compound	space group	system	theory	theoretical bandgap [eV]	expt.
InMg2SrO	P4/mmm, #123	-	PBEsol	0.0	-
Al2Rb2AsP	P2/c, #13	2 + 2 superlattice	HSE06	1.1	-
FePd2Ag	P4/mmm	-	PBEsol	0.0	-
Mo	-	-	TPSS	0.0	band gap = 0 eV (a metal, no gap)
In2BiYO6	P-3m1, #164	1 + 1 superlattice	HSE06	2.3	-
Al4Au3Sr2As	P-4m2, #115	-	r2SCAN	0.0	-
Cs2PdBi2	Cmcm	-	HSE06	1.0	-
GaNi3Te2	-	2D sheet, two layers, parallel, Te over Te	r²SCAN+rVV10	0.0	-